the sodium lithium iron oxide Na$_{2}$LiFe$_{3}$O$_{6}$ in No. 12 was studied in GGA-PBEsol, where its magnetization M equals 0.42 μ_B/atom. intermetallic Cs$_{4}$BeBi$_{2}$ in No. 166 was studied in GGA-PBEsol, where its V/N equals 50.3 A^3/atom. Within r²SCAN, Na2RuBr6 in Fm-3m is found to have a V/N of 29.1 A^3/atom. Within HSE, intermetallic Ti$_{3}$Zn$_{2}$Ga in No. 123 (-0.75% biaxial strain parallel to (001)) is found to have a calculated band gap of 0.00 eV. Within GGA-PBEsol, the strontium nickel gold nitride Sr$_{2}$NiAuN in No. 123 is found to have a V/N of 20.1 A^3/atom. As1 B1 In3 P3 in No. 8 was studied in MACE-MPA-0 (machine-learned potential), where its V/N equals 23.0 A^3/atom. Within r²SCAN, Ag1 Al3 Cu2 Sc1 Zr2 in No. 38 is found to have a density of states N(E) averaged over approximately E$_{F}$ ± 0.2 eV of 0.478 states/eV per atom. the indium gallium sulfide InGaS$_{3}$ in No. 11 was studied in HISS, where its calculated band gap equals 3.05 eV. Experiment gives InGaS3 (P61) a band gap of 2.73 eV (imaging spectroscopic ellipsometry). Within r²SCAN, Ti3Cu4 in I4/mmm (+1% uniaxial strain along [001]) (remark: without LO-TO splitting) is found to have a highest optical phonon frequency at Γ of 320 1/cm. CdY3N in Pmmm was studied in GGA-PBEsol, where its bulk modulus K equals 71 GPa. ordered HfSiTe$_{0.5}$Se$_{0.5}$ in No. 99 was studied in r²SCAN, where its V/N equals 20.8 A^3/atom. Within GGA-PBEsol, the lanthanum gallium oxide LaGa$_{3}$O$_{6}$ in No. 7 is found to have an average electron effective mass of 0.26 mₑ. Ag2 Cd1 Se2 Si1 Te2 in No. 42 was studied in PET-MAD-S 1.6 (machine-learned potential), where its formation energy per atom equals -0.32 eV/atom. the cesium silver hydride CsAgH$_{3}$ in No. 139 was studied in GGA-PBEsol, where its ρ$_{calc}$ equals 4.720 g/cm3, its average nearest-neighbor distance equals 1.965 Å, its lattice parameter a equals 6.085 Å, its unit-cell edge length c equals 9.268 Å and its average nearest-neighbor distance at the 12-coordinate Cs site equals 3.167 Å. Within GGA-PBEsol, the hafnium zirconium silver nitride Hf$_{2}$ZrAgN in No. 123 is found to have a ρλ perpendicular to the c-axis of 14.84 10⁻¹⁶ Ω m², a c-axis resistivity–mean free path product of 13.40 10⁻¹⁶ Ω m², a polycrystalline Poisson's ratio ν (Hill average) of 0.271, a v$_{L}$ (polycrystal) of 5.086 km s⁻¹, a polycrystalline transverse sound velocity of 2.851 km s⁻¹ and a Debye temperature (elastic) of 367.7 K. ordered SrS$_{0.5}$Te$_{0.5}$ in No. 166 was studied in GGA-PBEsol, where its V/N equals 31.0 A^3/atom.